Q: What does r2SCAN give for SmFe2Co2B (Cmm2, No. 35) (remark: 4f moments left out)?
A: The largest atomic moment is 2.90 μB, the magnetisation is 0.00 T, the size of the spin polarisation at Fermi level is 0.00 % and the lead of parallel spins over the best other order is -14 meV per magnetic atom.
As measured, SmFe2Co2B (CeCo4B type, P6/mmm) has a saturation magnetisation of 0.891 T (4.2 K).

Task: estimate the r²SCAN+U result for olivine lithium iron arsenate.
Answer: largest atomic moment 3.45 μB, magnetisation 0.00 T and lead of parallel spins over the best other order -14 meV per magnetic atom

Q: What does r2SCAN give for Ba3NbO6 (P1, No. 1) (remark: the magnetic order is undecided)?
A: The largest atomic moment is 0.53 μB, the magnetisation is 0.07 T and the lead of parallel spins over the best other order is 0.0 meV per magnetic atom.

Q: What does r²SCAN+rVV10 give for Cs2MnTe2 (Ibam, No. 72)?
A: The largest atomic moment is 4.33 μB, the magnetisation is 0.00 T and the lead of parallel spins over the best other order is -95 meV per magnetic atom.

Task: estimate the r2SCAN result for Ta3AlC (Pm-3m) (remark: the magnetic order is undecided).
Answer: largest atomic moment 0.14 μB, magnetisation 0.17 T, size of the spin polarisation at Fermi level 4 % and lead of parallel spins over the best other order 3 meV per magnetic atom

Q: What does r²SCAN+U give for Ba2Mo3O10 (C2/m)?
A: The largest atomic moment is 0.51 μB, the magnetisation is 0.00 T and the lead of parallel spins over the best other order is -58 meV per magnetic atom.

Q: What does r2SCAN give for K4RuO5 (C2, No. 5)?
A: The largest atomic moment is 0.87 μB and the magnetisation is 0.00 T.

Q: What does r2SCAN give for Fe3Si (triiron silicide) (Pm-3n, No. 223)?
A: The largest atomic moment is 2.64 μB, the magnetisation is 1.91 T, the size of the spin polarisation at Fermi level is 12 % and the lead of parallel spins over the best other order is 175 meV per magnetic atom.
When Fe3Si (Fm-3m) is measured, the ordered moment is 2.4 μB (for Fe) and the saturation magnetisation is 1.24 T.

Task: estimate the r²SCAN+U+rVV10 result for rhombohedral BFO (R3c, No. 161).
Answer: largest atomic moment 3.89 μB, magnetisation 0.00 T and lead of parallel spins over the best other order -218 meV per magnetic atom
Measurements on it find an ordered moment of 3.7 μB (perovskite, for Fe, neutron diffraction). Measurements on BiFeO3 (R3c) find a saturation magnetisation of 0.0013 T (298 K, approximate, epitaxial film of an antiferromagnet).

Task: estimate the r2SCAN result for Zn3MnSe4 (P-43m).
Answer: largest atomic moment 4.28 μB, magnetisation 0.00 T and lead of parallel spins over the best other order -10 meV per magnetic atom

Q: What does r2SCAN give for BaFe2O4 (barium monoferrite) (P6_3, No. 173)?
A: The largest atomic moment is 3.50 μB, the magnetisation is 0.00 T and the lead of parallel spins over the best other order is -443 meV per magnetic atom.
In the lab, BaFe2O4 (gamma, stuffed tridymite, orthorhombic Cmc2_1, Cmc21) shows an ordered moment of 3.74 μB (for Fe, 300 K, neutron powder diffraction).

Task: estimate the r2SCAN result for Sr2La2Cr3MoO12 (C2/m) (remark: the magnetic order is undecided).
Answer: largest atomic moment 2.30 μB, magnetisation 0.10 T and lead of parallel spins over the best other order -70 meV per magnetic atom

Task: estimate the r2SCAN result for HfZr2Co9 (R-3m, No. 166).
Answer: largest atomic moment 1.64 μB, magnetisation 0.80 T, size of the spin polarisation at Fermi level 47 % and lead of parallel spins over the best other order 32 meV per magnetic atom

Task: estimate the r²SCAN+U result for Nd4Ni3MnO12 (P-1, No. 2) (remark: 4f moments left out).
Answer: largest atomic moment 2.73 μB, magnetisation 0.36 T and lead of parallel spins over the best other order 16 meV per magnetic atom

Q: What does r2SCAN give for PdAs2O6 (palladium metaarsenate) (P-31m, No. 162)?
A: The largest atomic moment is 1.36 μB, the magnetisation is 0.00 T and the lead of parallel spins over the best other order is -49 meV per magnetic atom.
Measurements on it find an ordered moment of 1.92 μB (for Pd, 5 K, neutron powder diffraction).

Task: estimate the r2SCAN result for DyMn2Si2 (I4/mmm, No. 139) (remark: 4f moments left out).
Answer: largest atomic moment 2.36 μB, magnetisation 0.00 T, size of the spin polarisation at Fermi level 0.00 % and lead of parallel spins over the best other order -30 meV per magnetic atom
Measurements on DyMn2Si2 (I4/mmm) find a saturation moment per atom of 1.31 μB (ThCr2Si2 type, powder, 4.2 K, at 20 kOe, Faraday method).

Q: What does r²SCAN+rVV10 give for MnAs2S4 (C2/m, No. 12)?
A: The largest atomic moment is 4.28 μB, the magnetisation is 0.00 T and the lead of parallel spins over the best other order is -16 meV per magnetic atom.

Task: estimate the r²SCAN+U+rVV10 result for Mg2VWO6 (P1, No. 1).
Answer: largest atomic moment 1.53 μB, magnetisation 0.34 T and lead of parallel spins over the best other order 4 meV per magnetic atom

Task: estimate the r2SCAN result for Fe7PtN2 (P4/mmm).
Answer: largest atomic moment 3.07 μB, magnetisation 2.05 T, size of the spin polarisation at Fermi level 55 % and lead of parallel spins over the best other order 29 meV per magnetic atom

Q: What does r²SCAN+rVV10 give for Ta3VSe6 (P6_322, No. 182) (remark: the magnetic order is undecided)?
A: The largest atomic moment is 1.96 μB, the magnetisation is 0.00 T, the size of the spin polarisation at Fermi level is 0.00 % and the lead of parallel spins over the best other order is -2 meV per magnetic atom.

Q: What does r2SCAN give for K2NiF4-type Sr2MoO4?
A: The largest atomic moment is 0.85 μB, the magnetisation is 0.00 T, the size of the spin polarisation at Fermi level is 0.00 % and the lead of parallel spins over the best other order is -72 meV per magnetic atom.

Task: estimate the r²SCAN+rVV10 result for Magnéli phase V5O9.
Answer: largest atomic moment 1.28 μB, magnetisation 0.59 T and lead of parallel spins over the best other order 18 meV per magnetic atom

Q: What does r2SCAN give for Co8Ge (I4/mmm, No. 139)?
A: The largest atomic moment is 1.89 μB, the magnetisation is 1.65 T, the size of the spin polarisation at Fermi level is 57 % and the lead of parallel spins over the best other order is 221 meV per magnetic atom.

Q: What does r²SCAN+U give for CaMg14VO16 (P4/mmm, No. 123)?
A: The largest atomic moment is 2.22 μB, the magnetisation is 0.00 T and the lead of parallel spins over the best other order is -34 meV per magnetic atom.